NiAs-type SnCu, uniaxial strain ε = -0.5% along [0001]
functional: PBEsol+D3(BJ)
DOS within ~0.2 eV of E_F: 0.317 states/eV per atom
average Fermi velocity: 11.27 10⁵ m/s

C16 Zr2Fe, uniaxial strain ε = +1.5% along [100]
functional: r2SCAN meta-GGA
unit-cell parameter c: 5.740 Å
crystallographic density D_x: 7.087 g/cm^3
mean distance to the closest neighbouring atom: 2.681 Å
distance from zirconium to the closest atom in its first coordination shell: 2.681 Å
largest Zr–ligand distance in the first coordination shell: 2.721 Å
average strain perpendicular to the loading direction: -0.615 %
observed: unstrained Zr2Fe (Al2Cu type, I4/mcm): a = 6.385, c = 5.596 Å

LuPb2TaO6 (P4/mmm, #123)
functional: DFT (PBEsol)
heat of formation: -2.31 eV/atom

TaSbO5 (I4mm)
functional: revTPSS
average electron effective mass: 0.99 m_0

PdRuNi2Ge2Si2 (Pm, #6)
functional: optB88-vdW
DOS within ~0.4 eV of E_F: 0.299 states/eV per atom

Hf3Zr4N7 (C2/m), +2% biaxial strain in the (100) plane
functional: PET-OMat-S (machine-learned potential)
cell volume per atom: 12.2 Å^3/atom

BiSbSe3, sheet, +1.2% biaxial strain in its plane
functional: DFT (PBE)
elastic strain energy: 2.125 meV atom⁻¹
mean normal membrane stress (tension positive): 0.971 N/m

zinc-blende CdO, under biaxial strain of +0.75% in the (001) plane
functional: DFT-LDA
remark: without LO-TO splitting
highest-frequency Γ mode without LO–TO splitting: 358 cm-1
observed: unstrained CdO (rocksalt, Fm-3m): highest zone-centre phonon = 262 cm⁻¹ (infrared measurements)

LaNi2P2 (I4/mmm, #139), uniaxial strain ε = +1% along [110]
functional: DFT (PBE)
DOS within ~0.2 eV of E_F: 0.388 states/eV per atom
elastic strain energy: 0.733 meV atom⁻¹
uniaxial stress (tension positive): 1.530 GPa

8H-SiC
functional: r2SCAN meta-GGA
calculated band gap E_g: 2.13 eV
observed: band gap = 2.86 eV (8H, indirect, exciton gap)

PbSn4Te5 (I4/mmm, #139)
functional: optB86b-vdW
remark: doubtful: the gap is so narrow that the bands may be crossed or inverted
calculated band gap E_g: 0.14 eV

HfNbRu2O8 (C2/m)
functional: DFT (PBE)
heat of formation: -2.02 eV/atom

α-WO3 (P4/ncc, #130)
functional: DFT (PBEsol)
calculated band gap E_g: 0.95 eV
observed: WO3 (P21/c): band gap = 2.7 eV (n-type)

PbSiN2 (P3m1, #156), under biaxial strain of +0.5% in the (0001) plane
functional: PBE+rVV10L
remark: doubtful
average electron effective mass: 0.59 m_0

TiSnS3Te (P3m1, #156), +1% (0001) biaxial strain, out-of-plane dimension fixed
functional: DFT-LDA
remark: doubtful
DOS within ~0.2 eV of E_F: 0.187 states/eV per atom

Nb2Ru4CuAl3 (Amm2, #38)
functional: DFT (PBE)
DOS within ~0.2 eV of E_F: 0.541 states/eV per atom

TaRu (R-3m)
functional: TPSS
remark: doubtful: it includes the strain energy of another functional's geometry
relative energy E_rel (reference: P4/mmm structure): 317.4 meV atom⁻¹

BaPbZr2O6 (P4/mmm, #123), under biaxial strain of -0.5% in the (001) plane
functional: DFT (PBE)
unit-cell edge length a: 4.189 Å
unit-cell parameter c: 8.438 Å
crystallographic density D_x: 6.987 g/cm^3
mean distance to the closest neighbouring atom: 2.270 Å
distance from lead to the closest atom in its first coordination shell: 2.962 Å
largest Pb–ligand distance in the first coordination shell: 2.965 Å

tetragonal perovskite SrRuO3 (I4/mcm, #140)
functional: DFT (PBE)
remark: doubtful
DOS within ~0.2 eV of E_F: 0.453 states/eV per atom
spin polarization around the Fermi energy: -31.84 %

fluorite-type NiSi2, +3% strain along [001], no Poisson relaxation
functional: DFT-LDA
remark: without LO-TO splitting
highest-frequency Γ mode without LO–TO splitting: 327 cm-1

ZrReS2Se2 (P-6m2)
functional: rev-vdW-DF2
cell volume per atom: 21.3 Å^3/atom

V2SiGe (Pmmm, #47)
functional: DFT (PBE)
crystallographic density D_x: 6.080 g/cm^3
mean distance to the closest neighbouring atom: 2.515 Å
unit-cell edge length a: 3.322 Å
unit-cell edge length b: 3.777 Å
unit-cell parameter c: 4.410 Å
average nearest-neighbor distance at the 4-coordinate V site: 2.515 Å

CsNaPb2Br6 (P4/mmm), on the lattice of CsNaPb2I6
functional: HSE06@PBE
calculated smallest direct gap: 2.753 eV

cubic SrHfO3
functional: vdW-DF-cx
remark: without LO-TO splitting
highest-frequency Γ mode without LO–TO splitting: 599 cm-1